Calculated properties

ReO3-type scandium(III) fluoride / GW (G₀W₀@PBEsol) / calculated band-gap energy 10.78 eV
langasite-type Sr₃Al₃Si₂TaO₁₄, lattice fixed to that of Sr₃Ga₃Si₂TaO₁₄ / HSE / calculated band-gap energy 6.27 eV
rock-salt KBr (Fm-3m), at 1 GPa / HSE / calculated band-gap energy 5.61 eV; vs experiment: KBr (Fm-3m) at ambient pressure: band gap 7.5 eV
In3Al2P5 (R3m), +1.2% biaxial strain in the (0001) plane / GGA-PBE / calculated band-gap energy 1.13 eV; vs experiment: In3Al2P5 (alloy, P63mc): band gap 2.23 eV (nanostructure, 300 K, photoluminescence)
yttrium orthoniobate (I-4m2, #119), (100)-plane biaxial strain: +2.4% / GGA-PBEsol / calculated band-gap energy 1.88 eV; vs experiment: unstrained YNbO4 (C2/c): band gap 4.1 eV (powder, absorption edge and luminescence excitation)
NbMo₂ReS₈ (P-6m2, #187) / rVV10 / calculated band-gap energy 0.00 eV
Ge₂AsP, 2D form, isotropic in-plane strain of +4.5% / HSE / calculated band-gap energy 1.65 eV
lanthanum scandium oxide (P3m1, #156), at 3 gigapascals / HSE / calculated band-gap energy 5.14 eV; vs experiment: LaScO3 (Pnma) at ambient pressure: band gap 6.0 eV (onset of optical conductivity)
PIN (P4/mmm, #123) / HSE06@PBE / calculated band-gap energy 2.74 eV
Rb₂SBr₃I₃ (R3m, #160) / GLLB-SC / calculated band-gap energy 1.44 eV
SiCN2H5BrCl2 (Pmm2), at 2 GPa / GGA-PBEsol / calculated band-gap energy 0.79 eV
K₅AgS₃ (P-62m, #189), +3% biaxial strain in (0001), no Poisson relaxation / r²SCAN / calculated band-gap energy 1.45 eV
HfTiSi₂O₈ (Pmmm, #47), (010)-plane biaxial strain: -4.5% / r²SCAN / calculated band-gap energy 1.78 eV
Ga₃PAsSb (Cm, #8) / HSE / calculated band-gap energy 1.29 eV
SnGeSi₆ (P3m1, #156) / HSE / calculated band-gap energy 0.43 eV
CuWMoAl (F-43m, #216) / GGA-PBE / calculated band-gap energy 0.00 eV
hexagonal rhenium diboride, uniaxial strain ∥ [1-100]: +2% / DFT-LDA / calculated band-gap energy 0.00 eV
Li₂V₃NbO₈ (R-3m, #166) / GGA-PBE / calculated band-gap energy 0.00 eV
Ba₂ZrTiO₆ (Pmm2, #25), uniaxial strain ∥ [001]: +1.5% / HSE / calculated band-gap energy 3.90 eV; vs experiment: unstrained Ba2ZrTiO6 (alloy, Pm-3m): band gap 3.3 eV (diffuse reflectance)
HfTiS₂Se₂, 2D form, uniaxial strain of +1% parallel to the shortest primitive vector / GGA-PBEsol / calculated band-gap energy 0.00 eV
CaZrIr6Si4 (P6/mmm) / GGA-PBEsol / calculated band-gap energy 0.00 eV
high-temperature clinoenstatite (magnesium metasilicate), (010)-plane biaxial strain: +0.5% / GGA-PBE / calculated band-gap energy 4.52 eV; vs experiment: unstrained MgSiO3 (enstatite, Pbca): band gap 8.8 eV (300 K, normal-incidence specular reflectance)
cubic strontium titanium oxide / HSE / calculated band-gap energy 3.32 eV; vs experiment: band gap 3.2 eV (cubic perovskite)
wurtzite copper monochloride (P6₃mc, #186), uniaxial strain ∥ [1-100]: -1.6% / GFN1-xTB (tight binding) / calculated band-gap energy 1.78 eV; vs experiment: unstrained CuCl (F-43m): band gap 3.4 eV (direct)
CsBiF₄ (R-3m, #166), at 6 gigapascals / HSE06@PBE / calculated band-gap energy 6.07 eV
Ga-III (I4/mmm) / GGA-PBE / calculated band-gap energy 0.00 eV; vs experiment: Ga (phase not stated): band gap 0 eV (a metal, no gap)
HfNiGe₂ (Pmc2₁, #26), +1.5% biaxial strain in (001), no Poisson relaxation / DFT-LDA / calculated band-gap energy 0.00 eV
SnSc₂Te₄, 2D form / HSE03 / calculated band-gap energy 1.01 eV
KLiS₂ (P6₃/mmc, #194) / GW (G₀W₀@PBEsol) / calculated band-gap energy 3.17 eV
InBr (Cmcm) / GW (G₀W₀@PBE) / calculated band-gap energy 1.89 eV; vs experiment: band gap 2.13 eV (an indirect exciton gap, at 2 K, by wavelength-modulated absorption, on a single crystal)
BeSe (P63/mmc) / DFT-LDA / calculated band-gap energy 0.49 eV; vs experiment: BeSe (adamantine, F-43m): band gap 4.3 eV (300 K)
Cd2ZnS2Se (I-4m2) / HSE / calculated band-gap energy 2.12 eV